Calculated properties

We ran DFT (r2SCAN) on AgSc3 (#74) and found that its volume per atom is 22.3 Å³/atom. We ran DFT (r2SCAN) on YSb3Se6 (R3m) and found that its volume per atom is 28.5 Å³/atom. When Ag8Hg4Ge3TaTe8S8 (#5) is calculated with r2SCAN+rVV10, the volume per atom is 26.8 Å³/atom. We ran r2SCAN+rVV10 on hexagonal tungsten silicide (#180) (spin-paired calculation) and found that its volume per atom is 13.3 Å³/atom. Experiment gives WSi2 (I4/mmm) a volume of 13.48 Å³/atom (diffraction). When WSr3N4 (#114) is calculated with r2SCAN+rVV10, the volume per atom is 17.1 Å³/atom. When CaPd6As4 (P-6m2) is calculated with DFT (r2SCAN), the volume per atom is 16.9 Å³/atom. When CsV3O8 (P21/m) is calculated with DFT (r2SCAN), the volume per atom is 14.7 Å³/atom. When ReLa2O5 (#87) is calculated with r2SCAN+rVV10, the volume per atom is 14.9 Å³/atom. We ran DFT (r2SCAN) on 6H-Ru2InBa3O9 and found that its volume per atom is 14.1 Å³/atom. As measured, Ru2InBa3O9 (P63/mmc) has a volume of 14.11 Å³/atom (diffraction). When Ga4Pt6Ca (#187) is calculated with DFT (r2SCAN), the volume per atom is 16.4 Å³/atom. When Zn4CdSe4S (#44) is calculated with DFT (r2SCAN), the volume per atom is 23.2 Å³/atom. When Cu2ThSi2 (#139) is calculated with DFT (r2SCAN), the volume per atom is 16.5 Å³/atom. When hcp zinc metal (spin-paired calculation) is calculated with DFT (r2SCAN), the volume per atom is 14.3 Å³/atom. Measurements on Zn (P63/mmc) find a volume of 15.21 Å³/atom (diffraction). We ran r2SCAN+rVV10 on In2CdF4 (#139) and found that its volume per atom is 16.2 Å³/atom. When hemimorphite (Zn4Si2O7(OH)2·H2O) is calculated with r2SCAN+rVV10, the volume per atom is 11.4 Å³/atom. As measured, it has a volume of 11.46 Å³/atom (70 K, diffraction). We ran DFT (r2SCAN) on Cd14MgSc (#123) and found that its volume per atom is 21.4 Å³/atom. When Zn8Mg23PbS32 (#111) is calculated with r2SCANh, the volume per atom is 22.2 Å³/atom. When Ba2B10O17 (#2) is calculated with DFT (r2SCAN), the volume per atom is 10.8 Å³/atom. Experiment gives it a volume of 10.64 Å³/atom (296 K, diffraction). When ScTeSe (#63) is calculated with r2SCAN+rVV10, the volume per atom is 26.6 Å³/atom. We ran r2SCAN+rVV10 on CaZnBi2 (P4/nmm) and found that its volume per atom is 27.1 Å³/atom. We ran DFT (r2SCAN) on Ba2V5O9 (P4/mmm) and found that its volume per atom is 11.4 Å³/atom. We ran r2SCAN+rVV10 on Hf5Ge3 (#193) and found that its volume per atom is 18.8 Å³/atom. We ran hybrid DFT (HSE06) on SnZrO4 (#65) and found that its volume per atom is 12.4 Å³/atom. When zirconium(III) chloride (#12) is calculated with r2SCAN+rVV10, the volume per atom is 25.4 Å³/atom.